a La2InGe2(211) slab (No. 127) was studied in r2SCAN, where its surface energy σ equals 0.84 J m-2.
The (321) surface of CrIn4 (Im-3m) was studied in r2SCAN, where its surface energy σ equals 0.77 J m-2.
Within PBEsol+DMFT at 600 K with a fixed double counting, paramagnetic, CoRh2 (No. 8) is found to have an Eg (DMFT, paramagnetic) of 0.0 eV, a DMFT mass enhancement of 2.03, a coefficient of the T-linear electronic heat capacity per formula unit in DMFT of 32.5 mJ/(mol K²), a largest equal-time local moment ⟨m_z²⟩^(1/2) from dynamical mean-field theory (DMFT) of 1.80 μ_B and a maximum persistent local moment μ_loc (one Cartesian component, paramagnetic DMFT) of 1.15 μ_B.
Within HSE06, BaMg4Au (No. 51) is found to have a calculated bandgap of 0.00 eV.
Within r2SCAN, Cd3In2Se6 (R3) is found to have a shear modulus G of 14 GPa and a Young modulus of 37 GPa.
Within r2SCAN, O3-NaTiO2 (remark: the magnetic order is undecided) is found to have a total magnetic moment per atom of 0.00 Bohr magnetons per atom.
Within r2SCAN, Ti3Ge (No. 82) is found to have a density ρ of 5.36 g/cm3, an energy above the convex hull of competing phases of 16 meV atom⁻¹, a cohesive energy of 4.97 eV atom⁻¹ and a DOS(EF) of 0.82 per eV per atom.
SrNi4O8 (No. 166) (double counting: following, kelvin: 600) was studied in r²SCAN+DMFT at 600 K, paramagnetic, where its maximum persistent local moment μ_loc (one Cartesian component, paramagnetic DMFT) equals 1.78 μ_B.
Bi2CoFeO6 (No. 8) was studied in HSE06, where its formation enthalpy equals -1.31 eV atom⁻¹.
Li2PbSiO4 (No. 121) was studied in AFQMC on cohesion (with the RPA's size correction), where its AFQMC cohesive energy equals 5.15 eV atom⁻¹ and its correlation share of E_coh equals 37 %.
Within r²SCAN+rVV10, BaSe2S (No. 4) is found to have a total magnetic moment per atom of 0.00 Bohr magnetons per atom.
NH4AlF4 (P42/mbc) was studied in r²SCAN+rVV10, where its mean atomic volume equals 7.9 Å³ per atom. Measurements on it find a volume of 8.12 Å³/atom (diffraction).